Calculated properties

Crystal  Symmetry  System  Functional  Remark  Result  measured
ZrVSe$_{4}$  -  2D sheet, biaxial strain ε$_{∥}$ = +2.4%  PBE  -  mean density of states in a window of roughly ±0.2 eV centred on E$_{F}$ 0.571 states/eV per atom; spin polarization near E$_{F}$ 86.31 %; maximum local spin moment 1.245 Bohr magnetons; strain energy E$_{s}$ 9.080 meV per atom; mean in-plane 2D stress (positive = tensile) 1.577 N/m  -
Cu$_{7}$MgO$_{8}$  No. 6  -  r2SCAN  doubtful: it includes the strain energy of another functional's geometry  ΔE$_{f}$ -0.83 eV per atom  -
Bi4NI  P3m1  -  SevenNet-l3i5 (machine-learned potential)  doubtful: it includes the strain energy of another functional's geometry  ΔE$_{f}$ 0.28 eV per atom  -
ordered Rb$_{0.5}$Li$_{0.5}$Ta$_{0.5}$Nb$_{0.5}$O$_{3}$  No. 160  -  PBE  -  theoretical direct band gap 2.524 eV  -
Sn2GeGa  Cm  on the lattice of Sn2GeSi  MS2  -  theoretical energy band gap 0.00 eV  -
ordered Sc$_{0.5}$In$_{0.25}$Al$_{0.25}$N  No. 10  -  PET-OMAD-S (machine-learned potential)  -  ΔE$_{f}$ -1.25 eV per atom  -
Sn$_{2}$ScKO$_{6}$  No. 123  -  r2SCAN  doubtful: it includes the strain energy of another functional's geometry  ΔE$_{f}$ -2.09 eV per atom  -
InN  -  -  PBEsol  without LO-TO splitting  top zone-centre optical mode 561 cm^-1  InN (F-43m): highest zone-centre phonon 457 cm⁻¹ (film, Raman scattering)
ordered In$_{0.5}$Ga$_{0.5}$Sb  No. 156  biaxially strained by -3% in the (10$\bar{1}$0) plane  LAK  -  mean atomic volume 32.8 Å³/atom  -
HfSe2  -  sheet  PBEsol  -  theoretical direct band gap 1.411 eV  -
ZnCd$_{2}$CaO$_{4}$  No. 1  -  MACE-MPA-0 (machine-learned potential)  -  ΔE$_{f}$ -1.69 eV per atom  -
ZnHg$_{2}$Se$_{2}$Te  No. 71  -  PBEsol  -  mean atomic volume 22.8 Å³/atom  -
SnBaO$_{3}$  No. 194  -  HSEsol  -  theoretical direct band gap 3.520 eV  SnBaO3 (cubic perovskite, Pm-3m): smallest direct gap 3.1 eV (single crystal, optical transmission)
SnRbF$_{3}$  No. 221  -  PBEsol  -  ΔE$_{f}$ -2.41 eV per atom  -
Ru$_{3}$VZr$_{2}$Si$_{3}$  No. 38  biaxially strained by +2% in the (001) plane  PBEsol  -  mean density of states in a window of roughly ±0.2 eV centred on E$_{F}$ 0.656 states/eV per atom; spin polarization near E$_{F}$ 20.97 %; maximum local spin moment 0.882 Bohr magnetons; strain energy E$_{s}$ 12.31 meV per atom; average in-plane stress (tensile positive) 6.666 GPa  -
ordered Ge$_{0.25}$Si$_{0.75}$  No. 160  at 1.5 GPa  PET-OMAD-S (machine-learned potential)  -  mean atomic volume 20.2 Å³/atom  -
Ni$_{2}$Si  No. 189  -  PBEsol  -  mean atomic volume 10.7 Å³/atom  Ni2Si (P63/mmc): volume 10.22 Å³/atom (diffraction)
CrMoW$_{2}$C$_{4}$  No. 25  -  LAK  -  mean density of states in a window of roughly ±0.2 eV centred on E$_{F}$ 0.190 states/eV per atom  -
GeBi$_{2}$In$_{2}$Te$_{7}$  No. 164  -  LDA  doubtful: it includes the strain energy of another functional's geometry  ΔE$_{f}$ -0.18 eV per atom  -
SnGeSSe3  P3m1  -2.4% biaxial strain in the (0001) plane  r2SCAN+D3(BJ)  -  mean atomic volume 23.0 Å³/atom  -
MgAgBO$_{3}$  No. 194  -  LDA  -  electron band mass 0.33 mₑ  -
InNb$_{2}$C MAX phase  -  biaxially strained by +1.5% in the (11$\bar{2}$0) plane  revTPSS  -  mean density of states in a window of roughly ±0.2 eV centred on E$_{F}$ 0.457 states/eV per atom  -
Sn$_{2}$CoMnO$_{6}$  No. 146  -  PBE  -  magnetization M 0.19 μ_B/atom  -
Mg2BVO6  R3  -1.5% uniaxial strain along [11-20]  PBEsol  -  lattice parameter a 4.812 Å; cell length c 14.27 Å; ρ 3.631 g/cm³; mean NN distance 1.642 Å; shortest V–neighbor distance in the first coordination shell 1.695 Å; longest V bond length in the first coordination shell 1.696 Å  -
KBrF4  I4/mcm  -  PBEsol+D3(BJ)  doubtful: it includes the strain energy of another functional's geometry  ΔE$_{f}$ -1.78 eV per atom  formation enthalpy -967.4 kJ/mol, or -1.671 eV/atom (quoted from Shagalov's 2010 dissertation)
Mg2SnSiN4  I-4  +3% biaxial strain in the (100) plane  mBJ  -  electron band mass 0.32 mₑ  -
InSc$_{2}$YN$_{4}$  No. 139  -4.5% uniaxial strain parallel to [110]  PET-MAD-S 1.6 (machine-learned potential)  -  strain energy E$_{s}$ 26.19 meV per atom; σ (uniaxial, tension positive) -15.30 GPa  -
ordered W$_{0.5}$Mo$_{0.5}$N  No. 187  P$\bar{6}$m2 ordered phase, 6% dissimilar pairs  vdW-DF-cx  -  mean density of states in a window of roughly ±0.4 eV centred on E$_{F}$ 0.460 states/eV per atom  -
RuPb2TaO6  Fm-3m  -  PBE  -  magnetization M 0.10 μ_B/atom  -
ZrPb2O  Cmmm  -  AM05  doubtful: it includes the strain energy of another functional's geometry  ΔE$_{f}$ -0.45 eV per atom  -
ordered Hf$_{0.25}$Zr$_{0.75}$Se$_{2}$  No. 164  (0001) biaxial strain, ε$_{∥}$ = +1.5%, ε$_{⊥}$ = 0  LDA  -  strain energy E$_{s}$ 4.977 meV per atom; average in-plane stress (tensile positive) 2.151 GPa  -
MnTaSe2Te2  P-6m2  -  rVV10  not the ground state  magnetization M 0.45 μ_B/atom  -